Simulation summary

## Cd3In2GeO8 (Cm), -2% uniaxial strain along [100]
DFT (LDA) results
longest O bond length in the first coordination shell: 2.215 Å
mean lateral strain ε_lat: 0.804 %

## monoclinic WP2
DFT (PBE) results
DOS near EF (about ±0.2 eV): 0.307 states/eV per atom

## PdNi3 (Fm-3m), at 3 GPa
DFT (PBEsol) results
magnetic moment: 0.49 Bohr magnetons per atom
measured: Ni0.75Pd0.25 (alloy, Fm-3m) at ambient pressure: saturation moment per atom = 0.59 μB

## NaInI4 (P3m1)
LDA+SOC results
DOS near EF (about ±0.2 eV): 0.554 states/eV per atom

## ferroelectric LiNbO3 (R3c), +2.4% biaxial strain in the (11-20) plane
GW (G0W0@PBE) results
calculated Eg: 4.99 eV
measured: unstrained LiNbO3 (R3c): band gap = 4.0 eV (approximate)

## Zn6CdSe2Te5 (#160)
MACE-MPA-0 (machine-learned potential) results
Hill shear modulus: 19.20 GPa
VRH Young's modulus: 50.43 GPa
stiffness matrix element C11: 75.67 GPa
stiffness matrix element C12: 32.50 GPa
stiffness matrix element C13: 26.06 GPa
stiffness matrix element C33: 84.42 GPa

## HfMoS2Te2 (P3m1), +1.6% biaxial strain in the (0001) plane, other dimensions held
DFT (LDA) results
DOS near EF (about ±0.2 eV): 0.386 states/eV per atom

## AlCsSTe (#25)
DFT (PBEsol) results
calculated Eg: 0.00 eV